Computed values

## orthorhombic Hf₃N₄ (hafnium(IV) nitride) (Pnma)
DFT (r2SCAN) results
calculated direct gap E_g^dir: 0.30 eV
observed: Hf3N4 (cubic (c-Hf3N4), I-43d): band gap 1.8 eV

## dysprosium aluminate perovskite, face: (0 0 1)
DFT (r2SCAN) results
minimum surface energy among terminations of the (001) plane: 1.88 J m-2

## hexagonal Sn₄Zr₅ (P6₃/mcm), (101̄2) surface
DFT (r2SCAN) results
work function Φ: 3.75 eV

## Mg7PtMo16O32 (P1)
r2SCAN+U results
calculated density: 5.86 g cm⁻³
E_hull (compound itself excluded from the hull): 71 meV atom⁻¹

## trigonal Al₂PbGe₂O₈ (P3̄)
r2SCAN+rVV10 results
modulus of elasticity in shear: 36 GPa
elastic modulus: 96 GPa

## orthorhombic InAg₂Te₃ (Imm2)
r2SCAN+rVV10 results
modulus of elasticity in shear: 9 GPa
elastic modulus: 24 GPa

## cubic InY₃O₆ (Ia3̄)
hybrid DFT (HSE06) results
calculated direct gap E_g^dir: 4.09 eV
calculated E_g (with SOC): 4.01 eV
observed: Y1.5In0.5O3 (alloy, Ia-3): band gap 4.7 eV (film, UV-vis transmission)

## Y16Rh15As (Fm-3m), (211) surface
DFT (r2SCAN) results
surface energy γ: 1.40 J m-2

## orthorhombic TaHf₂C₃ (Pnma)
revTPSS results
net magnetic moment μ: 0.00 μ_B/atom

## trigonal Sc₆Ca₂SrO₁₂ (P3̄)
r2SCAN+rVV10 results
net magnetic moment μ: 0.00 μ_B/atom

## wurtzite GaP (P63mc)
r2SCAN+rVV10 results
mean atomic volume: 20.1 Å³ per atom
observed: GaP (F-43m): volume 20.24 Å³/atom (diffraction)

## PbTi2SnO6 (Amm2), (010) surface
DFT (r2SCAN) results
surface energy γ: 0.92 J m-2